Computed values

2H-WSe2
functional: r2SCAN+rVV10
hole mass (harmonic mean over directions): 0.826 m_e
experimental value: WSe2 (single layer, P63/mmc): hole mass 0.54 m_e (monolayer, film, ARPES)

BaFCl [No. 129]
functional: LDA
volume: 21.9 Å³/atom
experimental value: volume 23.25 Å³/atom (diffraction)